We ran DFT-PBEsol on Cd2Zn2S3Te (space group P3m1) (remark: doubtful: it includes the strain energy of another functional's geometry) and found that its enthalpy of formation is -0.54 eV atom⁻¹. When YIn3N4 (space group Cmmm) is calculated with DFT-PBE, the atomic volume is 13.5 A^3/atom. We ran DFT-PBE on ordered AlP0.25As0.75 (space group Cm) and found that its ρ is 3.304 g/cc, its mean NN distance is 2.435 Å, its a-axis lattice constant is 13.31 Å, its length of lattice vector b is 4.015 Å, its cell parameter along the c axis is 6.948 Å and its conventional unit cell angle β is 100.1 degrees. When AlB4N3As2 (space group Cm) (at 3 GPa) is calculated with HSE06@PBE, the calculated lowest direct band-gap energy E_dir is 1.627 eV. When BaTiO3 (barium titanate) (space group Amm2) (+3.6% biaxial strain in the (001) plane) is calculated with GW (G₀W₀@PBEsol), the calculated lowest direct band-gap energy E_dir is 3.866 eV. Experimentally, unstrained BaTiO3 (tetragonal, P4mm) has a smallest direct gap of 3.05 eV (single crystal, 298 K, from k^2 extrapolation, optical absorption edge). When Cr2WMoN4 (space group Cm) (-2.4% biaxial strain in the (100) plane) is calculated with DFT-PBE, the electronic DOS in a window of about ±0.2 eV centered on the Fermi energy is 0.668 states/eV per atom, the elastic strain energy is 22.68 meV atom⁻¹ and the ⟨σ_∥⟩ (tension positive) is -16.74 GPa. We ran MS2 on CsCl (space group Pm-3m) (-4.5% biaxial strain in the (110) plane, other dimensions held) (remark: without LO-TO splitting) and found that its highest Γ-point phonon frequency is 136 cm⁻¹. Measurements on CsCl (Pm-3m) find a highest zone-centre phonon of 101 cm⁻¹ (film, far-infrared transmission). We ran EAM (force field) on Cu5Co3 (space group P-6m2) and found that its elastic stiffness c44 is 15.86 GPa, its ν_H is 0.435, its longitudinal sound velocity v_l (polycrystalline) is 4.408 km/s, its v_t (polycrystal) is 1.499 km/s and its θ_D from the mean sound velocity is 217.0 K. We ran DFT-PBE on TaCo2Ni (space group Pmm2) and found that its magnetic moment is 0.56 Bohr magnetons per atom. We ran PBE+D3(BJ) on rhombohedral LaAlO3 (space group R-3c) (+3% biaxial strain in the (11-20) plane) and found that its m_h* (harmonic average over directions) is 1.335 mₑ. When ordered In0.5Sc0.5N (space group P3m1) is calculated with WC, the effective mass of electrons is 0.19 mₑ. When Al2B3N4P (space group Cm) (at 4.5 GPa) is calculated with rev-vdW-DF2, the atomic volume is 10.5 A^3/atom.